Experiment gives In0.5Ga0.5N (alloy, wurtzite, P63mc) a band gap of 1.75 eV (film, 295 K, optical absorption). At the GW (G₀W₀@PBEsol) level, InGaN2 (P3m1) (-3% uniaxial strain along [0001]) shows a calculated smallest direct gap of 1.264 eV.
According to RS-DDH, orthorhombic Ti<sub>2</sub>Mg<sub>2</sub>SrO<sub>7</sub> (Imm2) has a calculated smallest direct gap of 5.057 eV.